First-principles data

Within Stillinger-Weber (force field), Zn3CdS2Se2 [P3m1] is found to have a volume of 22.5 Å³/atom.
Within r²SCAN, GeSi2O6 [C222] (+2.4% biaxial strain in the (100) plane) is found to have a volume of 14.8 Å³/atom.
Li3CsO2 [P-3m1] was studied in PBE, where its volume equals 22.4 Å³/atom.
Within MEAM (force field), Ni3Co3Fe2 [P-4m2] (-3% biaxial strain in the (001) plane) is found to have a volume of 11.0 Å³/atom.
Within LDA, B1 chromium(III) nitride (remark: not the ground state; doubtful) is found to have a volume of 8.0 Å³/atom. In the lab, CrN (Fm-3m) shows a volume of 8.92 Å³/atom (diffraction).
FeTa3S6 [P6_322] (spins alternating (0001) planes) was studied in PBE, where its volume equals 16.6 Å³/atom.
Within PBE, BaFBr [F-43m] (at 4 GPa) is found to have a volume of 28.2 Å³/atom. In experiments on BaFBr (P4/nmm) at ambient pressure, the volume is 25.20 Å³/atom (diffraction).
CsRbSn2Br6 [P4/mmm] (+3% biaxial strain in the (100) plane) was studied in PET-OMat-S+D3(BJ) (machine-learned potential), where its volume equals 41.3 Å³/atom.